DFT results

B2NP (R3m), +2% biaxial strain in the (0001) plane, other dimensions held by DFT-PBE (remark: without LO-TO splitting) → highest optical phonon frequency at Γ 948 cm⁻¹
intermetallic Cu2RhPt (P3m1, trigonal) by DFT-PBEsol → near-Fermi-level density of states (DOS, window half-width ≈ 0.2 eV) 1.017 states/eV per atom, spin polarisation in the vicinity of the Fermi level -7.79 %, highest spin magnetic moment among all atomic sites 0.327 Bohr magnetons
cubic cesium lead tribromide by DFT-PBEsol → VRH shear modulus G 8.73 GPa, Hill Young's modulus EH 23.09 GPa, second-order elastic constant C11 52.27 GPa, second-order elastic constant C12 6.34 GPa, second-order elastic constant C44 3.95 GPa; vs lab value: C44 = 2.45 GPa (at 420 K, by inelastic neutron scattering, on a single crystal); CsPbBr3 (Pnma): Young's modulus = 15.8 GPa
intermetallic TmFe2In (Fm-3m, cubic) by DFT-PBEsol → bulk modulus 90 GPa
MoTeSe (P3m1, trigonal) by rev-vdW-DF2 (remark: doubtful) → near-Fermi-level density of states (DOS, window half-width ≈ 0.2 eV) 0.322 states/eV per atom
TiNbMn4 (P-3m1) by DFT-PBE → formation energy per atom -0.19 eV atom⁻¹
Ti2Si3C5 (P3m1) by DFT-PBE (remark: doubtful: it includes the strain energy of another functional's geometry) → formation energy per atom -0.19 eV atom⁻¹
TiSi2TaC4 (P3m1, trigonal), biaxially strained by -1.6% in the (11-20) plane by DFT-PBE → calculated electronic band gap 0.00 eV
GeBiSbTe4, freestanding sheet by HSE06@PBE (remark: doubtful) → ionization potential (IP) 4.79 eV
Ga4N3As (Amm2, orthorhombic), pressure: 1.5 GPa by DFT-r2SCAN → cell parameter a 3.361 Å, b-axis lattice constant 6.830 Å, unit-cell edge length c 9.605 Å, mass per unit volume 5.962 g/cc, average distance from each atom to its closest neighbor 2.020 Å, ⟨dNN⟩ (N site, 4-fold coordination) 2.021 Å
vanadium platinum silicide (VPtSi) (F-43m, cubic) by vdW-DF2 (remark: doubtful: it includes the strain energy of another functional's geometry) → formation energy per atom -0.30 eV atom⁻¹
lanthanum silver titanium oxide (LaAgTi2O6) (P4/mmm, tetragonal), biaxially strained by +3.6% in the (001) plane by DFT-PBEsol → calculated electronic band gap 1.71 eV